{"compound": "CaBr4", "space_group": "P-1", "method": "PBE0", "calculated VBM–CBM gap [eV]": 3.70}
{"compound": "VWRhAg", "space_group": "Pmmm", "method": "HSE12", "calculated VBM–CBM gap [eV]": 0.00}
{"compound": "Mg2GeS4", "space_group": "I-42m", "method": "PBEsol", "calculated VBM–CBM gap [eV]": 2.77}
{"compound": "ordered InSi0.5Ge0.5S3", "space_group": "Cm", "method": "LDA", "calculated VBM–CBM gap [eV]": 1.00}
{"compound": "gallia (Ga2O3)", "space_group": "R3m", "measured": "Ga2O3 (β, C2/m): band gap 4.85 eV", "method": "PBEsol", "calculated VBM–CBM gap [eV]": 1.95}
{"compound": "ottemannite ditin trisulfide", "system": "(001) biaxial strain, ε = -0.5%", "measured": "unstrained Sn2S3 (Pnma): band gap 1.1 eV (single crystal, XPS and inverse photoemission)", "method": "LDA", "calculated VBM–CBM gap [eV]": 0.26}
{"compound": "CaInAlCl2F4", "space_group": "C2", "method": "HSE06", "calculated VBM–CBM gap [eV]": 4.72}
{"compound": "Au2ZnGa2", "space_group": "P-3m1", "method": "r2SCAN", "calculated VBM–CBM gap [eV]": 0.00}
{"compound": "TaW2Ga", "space_group": "P4/mmm", "system": "in the TaV2Ga lattice", "method": "HSE06", "calculated VBM–CBM gap [eV]": 0.00}
{"compound": "NiAs-type MgTe", "space_group": "P63/mmc", "measured": "MgTe (zincblende, F-43m): band gap 3.4 eV (direct, low temperature)", "method": "LDA", "calculated VBM–CBM gap [eV]": 0.67}
{"compound": "Zn2Co2N", "space_group": "P4/mmm", "method": "HSE03", "calculated VBM–CBM gap [eV]": 0.00}
{"compound": "NbWMoC3", "space_group": "Cm", "method": "HSE06", "calculated VBM–CBM gap [eV]": 0.00}
{"compound": "TaRhPt", "space_group": "Imm2", "method": "HSE06", "remark": "doubtful: it relaxed to a cell whose proportions differ from the given one's by over 8%", "calculated VBM–CBM gap [eV]": 0.00}
{"compound": "Y2C3N6", "space_group": "C2/m", "system": "-4.5% (001) biaxial strain, out-of-plane dimension fixed", "method": "r2SCAN", "calculated VBM–CBM gap [eV]": 2.63}
{"compound": "titanium monocarbide (TiC)", "space_group": "I4/mmm", "method": "HSE06", "calculated VBM–CBM gap [eV]": 0.00}
{"compound": "sodium iodate (NaIO3)", "space_group": "Pmn21", "method": "PBEsol", "calculated VBM–CBM gap [eV]": 2.07}